In experiments on undoped MoO3 (orthorhombic alpha-MoO3, Pnma), the band gap is 3.2 eV.
Q: What does DFT (r2SCAN) give for a N substitutional on O (2-fold site) in ε-MoO3 (16.7% N) (remark: doubtful)?
A: The theoretical widest gap near the Fermi level is 0.410 eV.

Task: estimate the PET-OMAD-S (machine-learned potential) result for cubic Li3Ag (Fm-3m, No. 225).
Answer: volume 16.2 Å³ per atom

Task: estimate the DFT (PBE) result for a neutral Sb-on-Al antisite (site 1 of 3) in Al3SbP2 (Cc) (36-atom cell).
Answer: theoretical widest gap near the Fermi level 0.508 eV and theoretical gap between filled and empty levels 0.000 eV

Task: estimate the DFT (PBEsol) result for triclinic In6Al4As8SbP (P1, No. 1).
Answer: electron effective mass 0.04 electron masses

Task: estimate the optB88-vdW result for the (001) surface of eta-AuSn4 (Ccce) (6.5 Å film) (remark: doubtful).
Answer: density of states within about 0.2 eV of the Fermi level 0.588 states/eV per atom

Task: estimate the DFT (PBE) result for the (110) surface of CsTlClI (P4mm) (7.0 Å film).
Answer: electron affinity 1.70 eV

Task: estimate the DFT (PBEsol) result for the neutral Al vacancy (site 2 of 2) in orthorhombic AlF3 (Cmcm, No. 63) (24-atom cell, F-rich).
Answer: formation energy 3.60 eV

Q: What does SevenNet-0 (machine-learned potential) give for triclinic TiHfTaNbO8 (P-1, No. 2)?
A: The bulk modulus is 195 GPa.

Q: What does DFT (PBE) give for cubic KNaSe (F-43m, No. 216)?
A: The lattice constant a is 7.351 Å.

Q: What does PBE+D3(BJ) give for a free-standing 2D crystal of orthorhombic Sn2S3Se (Pmc2_1, No. 26) (1 layer)?
A: The theoretical smallest direct gap is 1.156 eV.

Q: What does DFT-LDA give for a (010)-oriented surface of monoclinic FeNiB2 (P2_1/m, No. 11) (7.5 Å film) (remark: doubtful)?
A: The electron affinity is 5.42 eV.

Task: estimate the vdW-DF2 result for rhombohedral LiAg3H4F8 (R-3m, No. 166).
Answer: volume 13.5 Å³ per atom

Q: What does DFT (PBE) give for a neutral Ir-on-Os antisite defect in rhombohedral Li2IrOsO6 (R-3, No. 148) (40-atom cell, from the pure elements) (remark: doubtful)?
A: The formation energy is 1.10 eV.

Q: What does DFT (PBE) give for the (010) surface of HfTiSi2 (Pmc21) (15.4 Å film)?
A: The work function is 3.94 eV.

Q: What does hybrid DFT (HSE06) give for monoclinic Mg2ZnCd3O6 (Cm, No. 8) (remark: doubtful: it includes the strain energy of another functional's geometry)?
A: The energy of mixing from MgZn2O3 and MgCd2O3 in the P3m1 structure is 10.23 meV/atom.

Q: What does DFT (PBE) give for the (110) surface of SnGeO4 (I41md) (9.4 Å film)?
A: The electron affinity is 6.46 eV.

Q: What does B3LYP give for BaAg2SnSe4 (I222)?
A: The theoretical gap between filled and empty levels is 1.475 eV.

Task: estimate the WC result for a (111) slab of Rh (about 9 Å thick, with Cu for the outermost Rh).
Answer: density of states within about 0.2 eV of the Fermi level 1.253 states/eV per atom

Q: What does DFT (PBE) give for a Sb substitutional on Sn (next to 3 Si and 1 Sn) in triclinic Sn2Ge3Si3 (P1, No. 1) (1 in 8)?
A: The lattice constant a is 4.169 Å, the lattice constant b is 7.194 Å, the lattice constant c is 7.209 Å, the mean distance from the doped site to its 4 nearest neighbours is 2.682 Å and the change in volume per atom is 0.592 %.

Q: What does DFT-LDA give for VSnS3Se (Cm)?
A: The magnetic moment is 0.10 μB per atom.

Task: estimate the PET-OMat-S (machine-learned potential) result for monoclinic PbSi2CGe2 (Cm, No. 8).
Answer: shear modulus (Hill average) 32.01 GPa, Young's modulus (Hill average) 83.13 GPa, highest zone-centre vibration of the computed cell 706.0 cm⁻¹, Poisson's ratio (Hill average) 0.298, longitudinal speed of sound in a polycrystal 4.439 km/s and transverse speed of sound in a polycrystal 2.380 km/s

Q: What does DFT (PBEsol) give for a (100)-oriented surface of orthorhombic Li2VAlO4 (Pmmn, No. 59) (8.1 Å film)?
A: The ionization energy is 2.54 eV.

Q: What does PBE+D3(BJ) give for a sheet of 3R-MoSe2 (R3m) (2 layers)?
A: The electron effective mass is 0.69 electron masses.

Task: estimate the PET-MAD-S 1.6 (machine-learned potential) result for a (11-20)-oriented surface of hexagonal TaNbN2 (P-6m2, No. 187) (7.4 Å film).
Answer: surface energy 2.60 J/m²